Simulation summary

Compound, Symmetry, System, Theory, Calculated band gap [eV], experiment
C54 TiSi2, Fddd, "(010) surface, 4.1 Å film", PW91, 0.00, "bulk TiSi2 (Fddd): band gap 0 eV (a metal, no gap)"
beta-mercury sulfide(1 1 0) surface, "F4̄3m, #216", film 6.2 angstroms in thickness, PBEsol, 0.86, "HgS (F-43m): optical gap 0.54 eV (film, absorption edge from transmission and reflection)"
Bi1 Sb5 Te9, "Cm, #8", "two-dimensional crystal, 1-layer", HSEsol, 1.01, -
Hf1 O4 Sr2(0 1 0) surface, "Pbam, #55", film 10.3 angstroms in thickness, PBE, 2.87, -
TiVSi4, Amm2, "(010) surface, 3.5 Å film", revPBE, 0.00, -
N2 Nb1 V1(112̄0) surface, "P6̄m2, #187", film 5.7 angstroms in thickness, PBE, 0.00, -
HfTiO4, P2/c, -, HSE06, 4.46, "HfTiO4 (orthorhombic, Pbcn): optical gap 3.42 eV (film, annealed, indirect allowed transition, XPS Hf:Ti 0.38:0.62, optical absorption)"
NaPF6, Fm-3m, -, PBE0@PBE, 10.42, -
ordered In₀.₅Ga₀.₅N, "Cm, #8", -, PBEsol, 0.59, "In0.5Ga0.5N (alloy, wurtzite, P63mc): band gap 1.75 eV (film, 295 K, optical absorption)"
ScGaO3, R3c, -, r²SCAN, 4.66, -
ScAlAs2, R-3m, "(11-20) surface, 3.8 Å film", PBEsol, 0.86, -
GeSiO4, P21, "(001) surface, 21.1 Å film", PBEsol, 2.82, -
ordered GeS₀.₂Te₀.₈(0 1 0) surface, "Cm, #8", film 4.1 angstroms in thickness, HSE06@PBE, 0.85, -
Al1 Ga1 O3, "Cm, #8", -, r2SCAN+rVV10, 3.99, "Al1 Ga1 O3 (alloy, R-3c): band gap 6.45 eV (film, XPS energy-loss onset)"
Bi2 S1 Se2, "R3̄m, #166", "two-dimensional crystal, 3 layers thick", HSE06, 0.81, -
Cl8 Hg3 S2 Sb2, "C2/m, #12", -, r2SCAN0+D4, 4.65, -